At the LDA level, the (100) surface of MgSb2O6 (space group P42/mnm) (9.5 Å film) shows a conduction band minimum below the vacuum level of 6.73 eV.
At the PBEsol level, monoclinic VNbHf6N8 (space group P2/m) shows a mean nearest-neighbour (NN) distance of vanadium for a coordination number of 6 of 2.162 Å and a mean nearest-neighbour (NN) distance of niobium for a coordination number of 6 of 2.202 Å.
At the HSE06@PBE level, the (010) face of orthorhombic SnGe2C3 (space group Imm2) (slab thickness 10.0 Å, H-passivated) shows a calculated band gap of 2.78 eV.
At the r2SCAN+D3(BJ)-ATM level, the (010) face of orthorhombic CuAl2 (space group Cmcm) (thickness t = 11.7 Å) shows a WF of 4.49 eV.
At the PBEsol level, triclinic ZnMg3Cl8 (space group P1) shows a ΔH_mix relative to ZnCl2 (Pna21) and MgCl2 (Pna21) of 0.549 meV/atom.
According to PBE, monoclinic Na4SiGeSO5 (space group Cm) has a volume per atom of 15.8 Å^3/atom.
According to PBE+D4, the (010) face of monoclinic BiSb3SeTe5 (space group Cm) (thickness t = 6.4 Å) has a WF of 4.62 eV.
According to PBE+D3(BJ), a free-standing 2D crystal of trigonal HfSeTe (space group P3m1) (thickness of 2 layers) has a cleavage energy of 0.48 J m⁻².
According to optB86b-vdW, the (0001) face of hexagonal CrSi2 (thickness t = 10.5 Å) has a γ_surf of 2.22 J m⁻².
At the LDA level, the (001) surface of rock-salt RbCl (space group Fm-3m) (16.3 Å film) (remark: doubtful: it includes the strain energy of another functional's geometry) shows a γ_surf of 0.18 J m⁻².
At the PBE level, the (100) face of orthorhombic Ga3In2P5 (space group Imm2) (thickness t = 6.0 Å) shows a conduction band minimum below the vacuum level of 4.67 eV.
According to revPBE, rhombohedral SnGeSeTe (space group R3m) (remark: doubtful) has a hole conductivity effective mass (directional harmonic mean) of 0.206 m_e.
At the AM05 level, Hf replacing Nb in monoclinic NbKO3 (space group Pm) (1-in-6 doping, with +2.25% equibiaxial strain parallel to (001)) (remark: doubtful: the moment doesn't fit the electron count, so bands are partly filled on this k-mesh) shows a total magnetization of the cell of 0.518 μB and a maximum site-projected spin moment of 0.042 μB.
At the PBE level, orthorhombic NiPtGeSi (space group Pmc21) shows an average DOS within approximately ±0.2 eV of the Fermi level of 0.259 states/eV per atom.
According to PET-MAD-S 1.6 (machine-learned potential), triclinic Ti2ZrHfS8 (space group P1) has an E_form of -1.50 eV/atom.
At the PBEsol level, tetragonal ZnCdMg2O4 (space group P4/mmm) shows a lattice parameter a of 4.400 Å and a c-axis length of 4.401 Å.
At the MEAM (force field) level, orthorhombic NiCo2Fe3 (space group Cmmm) (remark: doubtful: it relaxed to a cell whose proportions differ from the given one's by over 8%) shows a volume per atom of 11.6 Å^3/atom.
According to PBE, the (010) face of orthorhombic Nb2AsP (space group Imm2) (thickness t = 5.1 Å) has an average DOS within approximately ±0.2 eV of the Fermi level of 0.942 states/eV per atom.
In experiments on NiGe (Pnma), the volume is 13.40 Å³/atom (diffraction). At the PBE level, MnP-type NiGe shows a volume per atom of 13.7 Å^3/atom.
At the PBE+D3(BJ) level, a free-standing 2D crystal of monoclinic ZnMgCl4 (space group C2/m) (number of layers: 1) shows a cleavage energy of 0.20 J m⁻².
According to PBE, Ge replacing P (site 2 of 2) in hexagonal Lu4P2S3 (space group P-6m2) (1 of 6 replaced) (remark: doubtful) has a total magnetization of the cell of 0.407 μB and a maximum site-projected spin moment of 0.043 μB.
When bulk Sb2Se3 (orthorhombic, Pnma) is measured, the band gap is 1.2 eV. According to r2SCAN+D4, a free-standing 2D crystal of antimonselite (Sb2Se3) (thickness of 2 layers) has a calculated band gap of 0.96 eV.
At the MS2 level, a free-standing 2D crystal of rhombohedral NbBiSn2O6 (space group R3) (number of layers: 1) shows a conduction band minimum below the vacuum level of 2.87 eV.
At the HSE06@PBE level, the (010) face of orthorhombic Ga2InP3 (space group Imm2) (thickness t = 5.9 Å) shows a calculated direct band gap of 1.533 eV.
At the PET-OMat-S (machine-learned potential) level, monoclinic Ni4MoW (space group C2/m) shows a lowest zone-center optical phonon frequency (negative if imaginary) of 106.3 1/cm.
According to PET-OMat-S (machine-learned potential), a neutral Fe vacancy defect in hexagonal TaFeS4 (space group P-6m2) (24 atoms per supercell, pure elements as reference) (remark: doubtful: it includes the strain energy of another functional's geometry) has a formation energy of 0.95 eV.
According to PBEsol+D3(BJ), a neutral Ge antisite on the C site (next to 2 Ge and 2 Si) in tetragonal SiGeC2 (space group P-4m2) (32 atoms per supercell, pure elements as reference) (remark: doubtful: it includes the strain energy of another functional's geometry) has a formation energy of 3.50 eV.
According to r2SCAN, tetragonal LaSiGeNbO8 (space group I-4m2) has an E_form of -2.73 eV/atom.
According to PBE, the (110) face of delta′-Ti2N (thickness t = 5.9 Å) has a γ_surf of 2.68 J m⁻².
Experimentally, InN (P63mc) has a volume of 15.39 Å³/atom (diffraction). At the PBE level, wurtzite InN (space group P63mc) shows a volume per atom of 16.0 Å^3/atom.
At the PBE level, Zn replacing Al in rhombohedral In2AlScO6 (space group R3) (1 of 4 replaced) (remark: doubtful: a missing or small moment may come from starting with too little spin, or none) shows a total magnetization of the cell of 0.000 μB and a maximum site-projected spin moment of 0.000 μB.
According to rev-vdW-DF2, a free-standing 2D crystal of rhombohedral GaFeCl6 (space group R3) (thickness of 2 layers) (remark: doubtful: the run may have ended in a false, metastable or unconverged electronic or spin state) has a WF of 6.39 eV.